Crystal  Symmetry  Theory  Remark  Formation energy [eV per atom]  lab value
KBiTi2O6  P4/mmm  MACE-MPA-0 (machine-learned potential)  -  -2.52  -
ReMo$_{2}$WS$_{8}$  Cm, #8  optB88-vdW  doubtful: it includes the strain energy of another functional's geometry  -0.95  -
MoTaSe$_{2}$Te$_{2}$  P3m1, #156  DFT (PBE)  doubtful: it includes the strain energy of another functional's geometry  -0.50  -
rhombohedral Cr$_{2}$S$_{3}$  -  r2SCAN meta-GGA  not the ground state; doubtful: it includes the strain energy of another functional's geometry  -1.03  Cr2S3 (phase not stated): formation enthalpy -432.3 kJ/mol (298.15 K)
SnNiCuIn  Pmn2$_{1}$, #31  rev-vdW-DF2  -  0.05  -
ZrTe$_{2}$  Pa$\bar{3}$, #205  rVV10  -  -0.58  ZrTe2 (P-3m1): formation enthalpy -294.1 kJ/mol (powder, 298.15 K, fluorine combustion calorimetry)
Hg$_{22}$CoLa$_{6}$  Fm$\bar{3}$m, #225  DFT (PBE)  -  -0.25  -
CoZrGe$_{2}$  Pmc2$_{1}$, #26  PET-OMat-S (machine-learned potential)  -  -0.30  -
Fe$_{2}$SrAs$_{4}$  Fddd, #70  DFT (PBE)  -  -0.34  -
SrCu3Ru4O12  Im-3  SevenNet-l3i5 (machine-learned potential)  -  -1.05  -
V$_{2}$S$_{2}$SeTe  P3m1, #156  PBE+D3(BJ)  -  -0.72  -
BiInNb  Cc, #9  PET-OMat-S (machine-learned potential)  -  0.05  -